Computed values

With HSE06@PBE, we obtain for an atomically thin sheet of Bi2Te3 in R-3m, No. 166 (thickness of 3 layers) a CBM depth below vacuum of 4.31 eV. Experimentally, Bi2Te3 (R-3m) has an electron affinity of 5.2 eV.
Calculations on an atomically thin sheet of GaS with DFT-PBE yield a CBM depth below vacuum of 3.93 eV.
Calculations on the (10-10) face of wurtzite InAs in P63mc, No. 186 (18.7 Å thick) with DFT-PBE yield a CBM depth below vacuum of 4.47 eV. When InAs (zincblende, F-43m) is measured, the electron affinity is 4.9 eV (298 K).
Calculations on the (100) surface of Zn3SSe2 in Cmc21 (17.6 Å film) with DFT (LDA) yield a CBM depth below vacuum of 4.25 eV.
With HSE06@PBE, we obtain for the (11-20) face of ordered AlP0.5As0.5 in R3m, No. 160 (9.9 Å thick) a CBM depth below vacuum of 4.34 eV.
With DFT (LDA), we obtain for a (11-20)-oriented film of InGaNAs (roughly 7 angstroms thick, using the ordered phase's crystallographic axes) a CBM depth below vacuum of 4.53 eV.
Calculations on the (11-20) face of NaAlSSe in R3m, No. 160 (5.4 Å thick) with PBE0@PBE yield a CBM depth below vacuum of 2.17 eV.
Calculations on the (001) face of GdGaO3 in C2/m, No. 12 (17.3 Å thick) with DFT-PBEsol yield a CBM depth below vacuum of 3.63 eV.
With DFT (r2SCAN), we obtain for the (11-20) face of ordered Sn0.25Ge0.75 in R3m, No. 160 (6.3 Å thick hydrogen-passivated film) a CBM depth below vacuum of 3.45 eV.
Calculations on the (010) face of Al3As2Sb in Imm2, No. 44 (18.8 Å thick) with HSE06@PBE (remark: doubtful: the step to a band edge, which was taken from another method's bands, may not hold here) yield a CBM depth below vacuum of 3.97 eV.
With DFT-PBEsol, we obtain for the (0001) face of Mo3TlTe3 in P63/m, No. 176 (9.1 Å thick) a CBM depth below vacuum of 4.36 eV.
With DFT (LDA), we obtain for the (100) face of ordered Sc0.75Ga0.25N in I4/mmm, No. 139 (9.0 Å thick) a CBM depth below vacuum of 3.40 eV.
With DFT (r2SCAN), we obtain for the (11-20) face of ordered PbS0.6Se0.2Te0.2 in R3m, No. 160 (8.6 Å thick) a CBM depth below vacuum of 3.36 eV.
Calculations on an atomically thin sheet of ordered W0.5Mo0.5Te2 in C2/m, No. 12 (1L) with HSE06@PBE yield a CBM depth below vacuum of 3.27 eV.
With PBE+D3(BJ), we obtain for an atomically thin sheet of ordered In0.75Ga0.25Se (remark: doubtful) a CBM depth below vacuum of 4.53 eV.
With PBE+D3(BJ), we obtain for a sheet of ZnSn3O4 in I4mm (2 layers) (remark: doubtful) a CBM depth below vacuum of 3.43 eV.
With PBE0@PBE, we obtain for a (110)-oriented film of BP (with a thickness of about 11 Å) a CBM depth below vacuum of 4.64 eV.
Calculations on the (11-20) surface of GaAlO3 in R3c (4.9 Å film) with DFT-PBE yield a CBM depth below vacuum of 4.86 eV.
Calculations on an atomically thin sheet of tungstenite (WS2) in P63/mmc, No. 194 (thickness of 4 layers) with HSE06@PBE yield a CBM depth below vacuum of 3.68 eV. Measurements on WS2 (R3m) find an electron affinity of 3.62 eV (film, 1 layer, inverse photoemission with UPS).
With DFT-PBEsol, we obtain for the (100) face of KC in Immm, No. 71 (11.7 Å thick) a CBM depth below vacuum of 0.87 eV.
Calculations on a sheet of Sn2NBr with DFT-PBE yield a CBM depth below vacuum of 4.74 eV.
With DFT (LDA), we obtain for the (110) face of ordered Ge0.5Si0.5O2 in I41md, No. 109 (8.6 Å thick) a CBM depth below vacuum of 5.81 eV.
With PBE+D3(BJ), we obtain for the (11-20) surface of RbLuOS in R3m (3.7 Å film) a CBM depth below vacuum of 2.00 eV.
With DFT-PBE, we obtain for the (001) face of TiO2 in Pnma, No. 62 (18.1 Å thick) a CBM depth below vacuum of 4.10 eV. Measurements on TiO2 (phase not stated) find an electron affinity of 4 eV.
Calculations on the (100) face of tetragonal ZrO2 (7.2 Å thick) with DFT-PBEsol yield a CBM depth below vacuum of 2.47 eV. When ZrO2 (phase not stated) is measured, the electron affinity is 2.07 eV.
With DFT-PBEsol, we obtain for the (11-20) face of ordered PbS0.5Se0.5 in R-3m, No. 166 (4.3 Å thick) a CBM depth below vacuum of 3.10 eV.
With HSE06@PBE, we obtain for the (001) surface of SnGeO4 in P21/c (7.6 Å film) a CBM depth below vacuum of 6.03 eV.
Calculations on the (111) face of Si (12.6 Å thick hydrogen-passivated film) with DFT-PBE yield a CBM depth below vacuum of 3.78 eV.
Calculations on the (11-20) surface of PbSnSSe in R3m (4.2 Å film) with vdW-DF-cx yield a CBM depth below vacuum of 3.28 eV.
With DFT (LDA), we obtain for the (100) face of Hg2ZnSeTe2 in I-4m2, No. 119 (6.7 Å thick) a CBM depth below vacuum of 4.33 eV.
Calculations on an atomically thin sheet of ordered HfS0.5Se1.5 in Pm, No. 6 (1L) with DFT (LDA) yield a CBM depth below vacuum of 5.32 eV.
Calculations on the (11-20) face of AgCuCl2 in P3m1, No. 156 (7.9 Å thick) with DFT (r2SCAN) yield a CBM depth below vacuum of 3.94 eV.